Simulation summary

Within SOGGA, trigonal AuLa₂ [P3̄m1, trigonal] (on the lattice of La2Ir) is found to have a theoretical E_gap of 0.00 eV.
monoclinic AgInSe₃Zr [P2₁/m, monoclinic] was studied in PET-OMat-S (machine-learned potential), where its volume equals 26.1 Å³/atom.
Within DFT-r2SCAN, zinc-blende gallium(III) antimonide is found to have a theoretical E_gap of 0.39 eV. Measurements on it find a band gap of 0.7 eV (zincblende, 300 K).
Within PBEsol+DMFT, YTiN2 [C2/m] is found to have a maximum PM-phase persistent d-shell moment of 0.089 μB, a largest instantaneous d-shell moment m_inst of 1.369 μB and an effective mass enhancement of 1.135.